Computed values

[DFT (LDA)] fluorite-type germanium dioxide (remark: doubtful): density of states within about 0.2 eV of the Fermi level = 0.016 states/eV per atom, energy relative to the Fd-3m structure = 362.0 meV/atom
[DFT-PBEsol] SrHfC3N6 (#146) (remark: doubtful): electron effective mass = 1.74 electron masses
[DFT-HSE06] WN2 (tungsten dinitride) (#187), -1% uniaxial strain along [1-100]: calculated smallest direct gap = 2.140 eV
[DFT-PBEsol] rutile tin dioxide (#136), +1% biaxial strain in the (110) plane: energy relative to the unstrained cell = 3.574 meV/atom, mean in-plane stress, positive in tension = 4.899 GPa
[WC] δ-titanium nitride: density of states within about 0.2 eV of the Fermi level = 0.411 states/eV per atom, mean Fermi velocity = 7.197 10⁵ m/s
[MACE-MPA-0 (machine-learned potential)] Ga2Al3BN6 (#156): formation energy = -0.91 eV per atom
[DFT (LDA)] Sn2Si3Ge5 (Imm2) (remark: doubtful: the gap is so narrow that the bands may be inverted): hole mass (harmonic mean over directions) = 0.099 m_e
[DFT-PBEsol] TiSiO4 (titanium orthosilicate) (#65), +1.5% uniaxial strain along [001]: longest distance from O to its first shell of neighbours = 1.986 Å, mean transverse strain = -0.457 %
[DFT-PBEsol] RuCo3Si8 (C2/m), at 6 GPa: volume = 12.7 Å³ per atom
[PBE+SOC] AlGa3PAs3 (#6) (remark: doubtful: it includes the strain energy of another functional's geometry): formation energy = -0.40 eV per atom
[SevenNet-l3i5 (machine-learned potential)] Hf3V2N5 (#71): lowest optical phonon at the zone centre (negative if imaginary) = 54.64 cm⁻¹
[optB88-vdW] In2SeS (P-6m2): calculated band gap = 0.41 eV
[PET-OMAD-S (machine-learned potential)] In2Al2AsSb3 (Pmm2), -1.6% biaxial strain in the (100) plane (remark: without LO-TO splitting): highest zone-center phonon = 326 cm⁻¹
[DFT-PBE] YNbO4 (P2/c), started as P2/c: volume = 12.5 Å³ per atom; vs measured: YNbO4 (C2/c): volume = 12.36 Å³/atom (diffraction)
[DFT-PBE] SiO2 (I-4): lattice constant a = 8.844 Å, lattice constant c = 5.086 Å, density = 2.006 g/cm³, mean distance to the nearest neighbour = 1.624 Å, shortest distance from O to its first shell of neighbours = 1.622 Å, longest distance from O to its first shell of neighbours = 1.628 Å; vs measured: SiO2 (hexagonal): density = 2650 kg/m³ (298 K)
[DFT-PBEsol] RuRhAl (#156): formation energy = -0.31 eV per atom
[DFT-PBE] NiMo (#10): density = 9.648 g/cm³, mean distance to the nearest neighbour = 2.595 Å, lattice constant a = 4.699 Å, lattice constant b = 2.604 Å, lattice constant c = 8.782 Å, β of the conventional cell = 97.83 °
[SevenNet-0+D3(BJ) (machine-learned potential)] InGa3Te4 (#156), on the lattice of InGa3Se4: lowest optical phonon at the zone centre (negative if imaginary) = 13.74 cm⁻¹
[DFT-PBEsol] GaAl (#166), -3% biaxial strain in the (10-10) plane (remark: doubtful): energy relative to the unstrained cell = 5.670 meV/atom
[DFT-PBE] Ga4NAs3 (#65), at 8 GPa: density of states within about 0.2 eV of the Fermi level = 0.357 states/eV per atom
[DFT-r2SCAN] Co3Ni4Si4 (#156) (remark: doubtful: it includes the strain energy of another functional's geometry): formation energy = -0.33 eV per atom
[GW (G₀W₀@PBE)] wurtzite BeTe (P63mc): calculated band gap = 3.07 eV; vs measured: BeTe (zinc blende, F-43m): band gap = 2.8 eV (300 K, indirect, optical reflection)
[DFT-PBE] Hg2STe (#156), -2% uniaxial strain along [0001]: volume = 32.0 Å³ per atom
[DFT-PBE] TaCrMoC3 (P3m1), -2% biaxial strain in the (0001) plane: lattice constant a = 3.031 Å, lattice constant c = 7.482 Å, density = 10.18 g/cm³, mean distance to the nearest neighbour = 2.130 Å, shortest distance from Mo to its first shell of neighbours = 2.171 Å, longest distance from Mo to its first shell of neighbours = 2.176 Å
[HSE06+D3(BJ)-ATM] Sr2TiSnO6 (#25), at 2.5 GPa: calculated smallest direct gap = 4.330 eV
[SevenNet-0 (machine-learned potential)] face-centered cubic platinum: shear modulus (Hill average) = 47.04 GPa, Young's modulus (Hill average) = 132.8 GPa, elastic constant C11 = 279.9 GPa, elastic constant C12 = 236.8 GPa, elastic constant C44 = 78.79 GPa, Poisson's ratio (Hill average) = 0.412; vs measured: shear modulus = 61 GPa (polycrystal, 291 K, pure, cast), Young's modulus = 172 GPa (293 K), C11 = 346.7 GPa (cubic, single crystal), C12 = 251 GPa (fcc), C44 = 76.5 GPa (fcc), Poisson's ratio = 0.39 (fcc, 293 K)
[DFT-PBEsol] CdZnSe2 (#156) (remark: without LO-TO splitting): highest zone-center phonon = 210 cm⁻¹
[DFT-PBE] Pb2Zn2SeTe3 (#160): formation energy = -0.36 eV per atom
[DFT (LDA)] BrF3 (bromine trifluoride) (#36), +1% uniaxial strain along [001]: electron effective mass = 1.40 electron masses
[DFT-PBE] ZrSnS4, sheet, on the lattice of TiSnS4: mean distance to the nearest neighbour = 2.544 Å, height between the outermost atoms = 3.037 Å, mean distance from the Zr site to its 6 nearest neighbours = 2.564 Å
[rev-vdW-DF2] As2Sb2Se3Te3 (#8): volume = 28.4 Å³ per atom
[DFT-PBEsol] Sn3SiO8 (#148), +2.4% biaxial strain in the (0001) plane (remark: doubtful): static dielectric constant = 26.8